Calculated properties

Task: estimate the Boltzmann equation in PET-MAD, on a structure that the potential relaxed and DFT didn't result for ZnGaON in P3m1 (temperature: 300, grain: 20).
Answer: κC/(κP + κC) at room temperature (phonon BTE, ML potential) 0.00 %, four-phonon scattering rate normalized to the total rate for heat-carrying phonons at room temperature (BTE with MLP force constants) 8.0 %, Λ50 at room temperature (phonon BTE, MLIP) 360.7 nm, lattice thermal conductivity along the a axis at room temperature from the Boltzmann transport equation with a machine learning interatomic potential 76.70 W m⁻¹ K⁻¹, b-axis lattice thermal conductivity at room temperature (machine-learned interatomic potential, phonon BTE) 76.70 W m⁻¹ K⁻¹ and lattice thermal conductivity along the c axis at room temperature (BTE, MLIP) 65.16 W m⁻¹ K⁻¹

Task: estimate the r²SCAN+rVV10 result for InGe3SbTe5 in R3m.
Answer: formation enthalpy -0.09 eV atom⁻¹

Task: estimate the r2SCAN meta-GGA result for Nd4PdGa6Al6 in Im-3m.
Answer: ρ 6.28 g/cm³, decomposition energy (negative if stable) 79 meV/atom and density of states at the Fermi energy 0.26 per eV per atom

Q: What does HSE06 hybrid DFT give for Bi3CdGe3As5O24 in P3?
A: The magnetic moment per atom is 0.00 μ_B/atom.

Task: estimate the r2SCAN meta-GGA result for Cs6Rb2HfSnO8 in Pc.
Answer: maximum directional lattice thermal conductivity at room temperature from the Boltzmann transport equation with r2SCAN 0.60 W m⁻¹ K⁻¹

Task: estimate the Boltzmann equation in PET-MAD, on a structure that the potential relaxed and DFT didn't result for ZrSnO4 in P2/m (temperature: 300, grain: 20).
Answer: mean phonon thermal conductivity κph at room temperature and 20 nm grain size from the Boltzmann transport equation with a machine-learned interatomic potential 7.25 W m⁻¹ K⁻¹

Task: estimate the r2SCAN meta-GGA result for SmNiP in P63/mmc.
Answer: bulk elastic modulus 128 GPa

Q: What does r2SCAN meta-GGA give for K7Mg6CdH8F13 in P-4m2?
A: The ρ is 2.89 g/cm³, the decomposition energy (negative if stable) is 49 meV/atom, the atomization energy per atom is 3.63 eV atom⁻¹ and the density of states at the Fermi energy is 0.01 per eV per atom.

Experimentally, KTaO3 (Pm-3m) has a thermal conductivity of 13.1 W/(m K) (300 K).
Task: estimate the HSE06 hybrid DFT result for KTaO3 in Pm-3m (temperature: 300).
Answer: lattice thermal conductivity along the most conductive direction at room temperature from the Boltzmann transport equation with HSE06 6.58 W m⁻¹ K⁻¹, κL,avg (300 K, isotopically pure, BTE, HSE06) 6.60 W m⁻¹ K⁻¹, relative contribution of four-phonon processes to the scattering of heat-carrying modes at room temperature, from the Boltzmann transport equation with HSE06 31.3 %, phonon MFP at 50% of cumulative κL at room temperature from the HSE06 Boltzmann transport equation 3.7 nm, lattice thermal conductivity along the a axis at room temperature from the Boltzmann transport equation with HSE06 6.58 W m⁻¹ K⁻¹ and κL along b at room temperature (BTE, HSE06) 6.58 W m⁻¹ K⁻¹

Q: What does Boltzmann equation in r²SCAN+rVV10 give for CsK2TaTe4 in Pnma (temperature: 300)?
A: The r2SCAN+vdW average phonon linewidth-to-frequency ratio at room temperature is 9.4 %.

Task: estimate the HSE06 hybrid DFT result for Cs4Sc2S5 in P-1.
Answer: theoretical minimum direct energy gap 3.46 eV

Q: What does AMSET without the carriers' screening of phonons (r²SCAN's bands fitted to HSE06's, with spin-orbit coupling) give for CuSbTeSe in Pnma (temperature: 600, bands: hse06, carriers: holes, doping: 19)?
A: The S (AMSET, p = 10¹⁹ cm⁻³, T = 600 K) is 422 μV/K, the peak thermoelectric power factor (PF) for holes calculated with AMSET at 600 K is 13.2 μW/(cm K²), the peak thermoelectric power factor (PF) for holes along the most favorable axis calculated with AMSET at 600 K is 20.7 μW/(cm K²), the p-type power factor anisotropy at 600 K (AMSET, best-axis peak over worst-axis value at the same doping) is 3.2 and the maximum p-type thermoelectric figure of merit at 600 K (assumed κL) is 0.56.

Task: estimate the r2SCAN meta-GGA result for the (112) facet of NdCuSb2 in P4/nmm.
Answer: vacuum work function 4.31 eV

Q: What does DFT (PBEsol) give for the (112) facet of HfZn2Al in P4/mmm?
A: The vacuum work function is 4.11 eV.

Task: estimate the r²SCAN+U result for MgMnF4 in P2_1/c.
Answer: theoretical minimum direct energy gap 4.45 eV

Q: What does r2SCAN meta-GGA give for Be2PH in R-3m?
A: The cell volume per atom is 12.1 Å³/atom.